vdW-DF-cx run on monoclinic chromium(III) chloride finished: lattice parameter a = 5.946 angstrom, unit cell dimension b = 10.297 angstrom, lattice parameter c = 6.153 angstrom, unit-cell angle β = 108.15 °; vs experimental value: a = 5.959, b = 10.321, c = 6.114 Å (monoclinic layered, 298 K, single crystal diffraction, on the paper's own axes)
r²SCAN+D4 run on kesterite-type copper zinc germanium selenide finished: lattice parameter a = 5.576 angstrom, lattice parameter c = 11.063 angstrom; vs experimental value: a = 5.608, c = 11.037 Å
HSEsol run on cobalt monoboride [Pnma, #62] finished: lattice parameter a = 4.999 angstrom, unit cell dimension b = 3.040 angstrom, lattice parameter c = 3.832 angstrom; vs experimental value: a = 5.25, b = 3.042, c = 3.956 Å (powder X-ray diffraction, on the paper's own axes)
optB88-vdW run on TlSe-type thallium monosulfide finished: lattice parameter a = 7.852 angstrom, lattice parameter c = 6.956 angstrom; vs experimental value: a = 7.77, c = 6.79 Å (TlSe type, polycrystal, X-ray diffraction)